Calculated properties

When tetragonal LaAuSb2 [P4/nmm] is calculated with BEEF-vdW, the lattice constant a is 4.524 Å and the lattice constant c is 10.613 Å. Measurements on it find a = 4.434, c = 10.472 Å (tetragonal ZrCuSi2 type, powder XRD).

When NbI5 [P-1] is calculated with rVV10, the lattice constant a is 7.039 Å, the lattice constant b is 7.629 Å, the lattice constant c is 10.406 Å, the cell angle α is 108.72 degrees, the cell angle β is 90.87 degrees and the cell angle γ is 116.41 degrees. Measurements on it find a = 7.591, b = 10.322, c = 6.977 Å (X-ray diffraction, on the paper's own axes).